DFT results

| formula | space group | case | method | remark | result | observed |
|---|---|---|---|---|---|---|
| CdZn5Se4Te2 | P31m | -0.8% equibiaxial strain in (0001) | PET-MAD-S 1.6+D3(BJ) (machine-learned potential) | - | energy relative to the unstrained cell 1.108 meV/atom; mean in-plane stress, positive in tension -0.895 GPa | - |
| Ca2SbTaO6 | R-3 | at a pressure of 6 GPa | HSE06@PBE | - | calculated band gap 2.32 eV | - |
| TaNbCr2Mo2 intermetallic | Imm2 | - | PET-OMat-S (machine-learned potential) | - | volume 15.6 Å³/atom | - |
| ZrFeCo4 | F-43m | - | LDA | doubtful: it includes the strain energy of another functional's geometry | formation energy -0.18 eV/atom | - |
| Mg3LuAl2N3O3 | C2/m | - | HSE06 | - | volume 9.8 Å³/atom | - |
| YHfGe | P4/nmm | - | r²SCAN+SOC | - | density of states within about 0.2 eV of the Fermi level 0.657 states/eV per atom | - |
| CdZn3S3Se | Cm | - | evGW0@r²SCAN | - | calculated smallest direct gap 2.978 eV | - |
| Cs2PbF2Br2Cl2 | Fmmm | - | PBEsol | - | formation energy -1.68 eV/atom | - |
| C4H4Cl2HgN2O | P2_1/c | at a pressure of 4.5 GPa | SCAN+rVV10 | - | mean electron effective mass 1.47 m_e | - |
| C4N5S3 | P-1 | uniaxial [010] strain of -2% | r²SCAN+D4 | - | volume 13.4 Å³/atom | unstrained C4N5S3 (P-1): volume 14.26 Å³/atom (293 K, diffraction) |
| Rh | - | uniaxial [110] strain of -1% | CHGNet 0.3.0 (machine-learned potential) | - | volume 14.2 Å³/atom | unstrained Rh (Fm-3m): volume 13.75 Å³/atom (diffraction) |
| yttrium cobalt palladium carbide (Y2CoPdC) | P4/mmm | +2% equibiaxial strain in (001) | LDA | - | density of states within about 0.2 eV of the Fermi level 0.481 states/eV per atom | - |
| Y2Co4SiGe | Amm2 | ferromagnetic (110) planes stacked antiferromagnetically | PBEsol | - | density of states within about 0.4 eV of the Fermi level 0.740 states/eV per atom | - |
| D8m W5Si3 | - | at a pressure of 6 GPa | r2SCAN | - | volume 14.0 Å³/atom | - |
| ZrVCu2Si4 | P4mm | - | r2SCAN | - | bulk modulus 151 GPa | - |
| alpha-Ga2O3 | - | shear strain of +6.75% between the [11-20] and [1-100] directions | r2SCAN | - | mean distance to the nearest neighbour 1.911 Å; shortest distance from Ga to its first shell of neighbours 1.899 Å; longest distance from Ga to its first shell of neighbours 2.134 Å | - |